DFT results

* VMoSSe3 (space group P3m1): rVV10 magnetization M 0.16 μB per atom
* tetragonal BSi$_{2}$Bi (space group I-42d, tetragonal): SevenNet-0 (machine-learned potential) heat of formation 0.23 eV atom⁻¹
* tetragonal MgAu$_{5}$Al (space group P4/mmm, tetragonal): PET-OMat-S (machine-learned potential) lowest ω$_{opt}$(Γ) (< 0 if imaginary) 53.86 cm^-1
* Hg4Si3GeSe4 (space group Cm): LDA (remark: doubtful: it includes the strain energy of another functional's geometry) heat of formation -0.02 eV atom⁻¹
* tetragonal Zr$_{6}$Ti$_{4}$AgPd (space group I4/mmm, tetragonal): r²SCAN lowest ω$_{opt}$(Γ) (< 0 if imaginary) 47.97 cm^-1
* rhombohedral ordered CaS$_{0.5}$Se$_{0.5}$ (space group R-3m, rhombohedral), +1.5% strain along [0001], no Poisson relaxation: PBEsol theoretical E$_{gap}$ 1.91 eV
* hexagonal RuWP$_{2}$ (space group P6$_{3}$/mmc, hexagonal): PBEsol heat of formation -0.48 eV atom⁻¹
* trigonal ordered Ga$_{0.75}$Al$_{0.25}$As (space group P3m1, trigonal): PBEsol (remark: doubtful) κ$_{ph}$ ∥ c at 300 K 24.22 W m-1 K-1
* tetragonal ScTiP$_{2}$ (space group P4/mmm, tetragonal): r²SCAN+SOC average volume per atom 17.0 Å³/atom
* tetragonal CsRbGeBr$_{4}$ (space group I4mm, tetragonal), +2% equibiaxial strain in (110): rMGGAC theoretical E$_{gap}$ 1.68 eV
* cubic Ba$_{2}$TlTaO$_{6}$ (space group Fm-3m, cubic), +1.6% strain along [001], no Poisson relaxation: r²SCANh theoretical lowest direct band-gap energy E$_{dir}$ 3.824 eV, E(ε) − E(0) 2.321 meV per atom, stress along the uniaxial loading direction (positive for tension) 3.552 GPa
* cubic TiRh$_{7}$ (space group Fm-3m, cubic): GFN1-xTB (tight binding) average volume per atom 14.2 Å³/atom
* Ruddlesden-Popper Sr$_{2}$TiO$_{4}$ (space group I4/mmm, tetragonal), shear strain of +2.25% between the [001] and [110] directions: r²SCAN (remark: without LO-TO splitting) highest optical phonon frequency at Γ 563 cm^-1; vs experiment: unstrained Sr2TiO4 (I4/mmm): highest zone-centre phonon = 578 cm⁻¹ (powder, Raman)
* tetragonal SrS$_{2}$ (space group I4/mcm, tetragonal): r²SCAN cell parameter a 6.129 Å, c 7.686 Å, mass density 3.491 g/cm3, average nearest-neighbor distance 2.437 Å; vs experiment: a = 6.095, c = 7.616 Å (cell quoted from ICSD entry 642)
* rhombohedral MgCu$_{2}$Zn$_{2}$O$_{5}$ (space group R3m, rhombohedral), with the lattice vectors of MgCd$_{2}$Zn$_{2}$O$_{5}$: HSE06 (remark: doubtful: a missing or small moment may come from starting with too little spin, or none) theoretical E$_{gap}$ 0.00 eV
* hexagonal CsPbCO$_{3}$F (space group P-6m2, hexagonal), +1.5% equibiaxial strain in (0001): HSE06 theoretical lowest direct band-gap energy E$_{dir}$ 5.151 eV, E(ε) − E(0) 2.177 meV per atom, average in-plane stress (tensile positive) 1.236 GPa
* cubic HfTaF$_{6}$ (space group Fm-3m, cubic): r²SCAN (remark: doubtful: a missing or small moment may come from starting with too little spin, or none) average volume per atom 17.6 Å³/atom
* Y2W2O9 (space group P-1): PET-OMAD-S (machine-learned potential) average volume per atom 12.2 Å³/atom
* monoclinic LuSbO$_{4}$ (space group C2/c, monoclinic): BEEF-vdW theoretical E$_{gap}$ 1.95 eV
* hexagonal TaZrVN$_{3}$ (space group P-6, hexagonal), with the lattice vectors of TaNbVN$_{3}$: r²SCAN product of resistivity and electron mean free path along the c direction 13.07 10⁻¹⁶ Ω m²
* monoclinic Mg$_{6}$SSe$_{2}$Te$_{3}$ (space group Pm, monoclinic), (100)-plane biaxial strain: +2.4%, cell clamped out of plane: r²SCAN+D3(BJ)-ATM mean electronic dielectric constant ε$_{∞}$ 4.609, long-wavelength index of refraction (isotropic average) 2.147
* tetragonal Sc$_{3}$Zn$_{2}$In (space group P4/mmm, tetragonal): TM (remark: doubtful: it includes the strain energy of another functional's geometry) heat of formation -0.42 eV atom⁻¹
* In5PAs4 (space group I-4m2): GFN1-xTB (tight binding) average volume per atom 27.8 Å³/atom
* monoclinic Cu$_{2}$TaNbO$_{6}$ (space group C2/m, monoclinic): MACE-MPA-0 (machine-learned potential) G$_{Hill}$ 23.56 GPa, E$_{Hill}$ 62.10 GPa, Γ-point frequency of the computational cell's topmost phonon branch 863.9 cm^-1, mixing enthalpy with respect to C2/m CuNbO$_{3}$ and C2/m CuTaO$_{3}$ 4.190 meV per atom, Poisson's ratio from the Hill-averaged bulk and shear moduli 0.318, v$_{L}$ (polycrystal) 3.953 km/s
* tetragonal Sc$_{2}$S (space group P4/nmm, tetragonal), (100)-plane biaxial strain: +1.5%, cell clamped out of plane: PBEsol lowest ω$_{opt}$(Γ) (< 0 if imaginary) 91.64 cm^-1
* orthorhombic PtCu$_{3}$ (space group Cmmm, orthorhombic): r²SCAN density of states within about 0.2 eV of the Fermi energy 0.309 states/eV per atom, average v$_{F}$ 7.488 10⁵ m/s, G$_{Hill}$ 64.07 GPa, E$_{Hill}$ 172.6 GPa, Poisson's ratio from the Hill-averaged bulk and shear moduli 0.347, v$_{L}$ (polycrystal) 4.643 km/s
* tetragonal YNiSi (space group P4/nmm, tetragonal): LDA density of states within about 0.2 eV of the Fermi energy 0.906 states/eV per atom
* tetragonal ZrS (space group P4/nmm, tetragonal), +0.8% equibiaxial strain in (110): HSE06 (remark: doubtful) average v$_{F}$ 5.068 10⁵ m/s
* Mo (space group Im-3m), -1% uniaxial strain along [110]: PBEsol density of states within about 0.2 eV of the Fermi energy 0.615 states/eV per atom, average v$_{F}$ 8.055 10⁵ m/s, direction-averaged Drude plasma frequency 8.882 eV, ρ × λ (directional average) 5.823 10⁻¹⁶ Ω m², E(ε) − E(0) 1.650 meV per atom, stress along the uniaxial loading direction (positive for tension) -3.264 GPa; vs experiment: Mo (Im-3m): product of resistivity and mean free path = 7.7 10⁻¹⁶ Ω m² (film, 295 K, by Fuchs' model, Fuchs-Sondheimer fit of resistivity against thickness); unstrained Mo (Im-3m): plasma energy = 5.78 eV (from infrared Drude fit, optical)
* rhombohedral SrPd$_{2}$Ga (space group R-3m, rhombohedral): r²SCAN+SOC heat of formation -0.73 eV atom⁻¹
* BaMg (space group Pm-3m): HSE03 theoretical E$_{gap}$ 0.00 eV
* cubic PtIn$_{2}$ (space group Fm-3m, cubic), -1.2% equibiaxial strain in (111): LAK theoretical E$_{gap}$ 0.00 eV